First-principles data

## HfMo2O8 in P4/nnc
r²SCAN results
volumetric mass density: 5.06 g/cc
energy relative to the most stable decomposition products: 21 meV atom⁻¹
cohesive energy of the solid: 6.20 eV per atom

## B2 MgAg
PBE results
atomic volume: 18.6 Å^3/atom
observed: volume 18.16 Å³/atom (diffraction)

## Pt4Se2SCl2 in I-4m2, No. 119
HSE06 results
theoretical smallest direct band-gap energy E_g,dir: 1.70 eV

## Ca2SnGe2 in P4/mbm
PBEsol with the coupling to phonons results
electronic heat capacity coefficient γ_el: 6.81 mJ/(mol K²)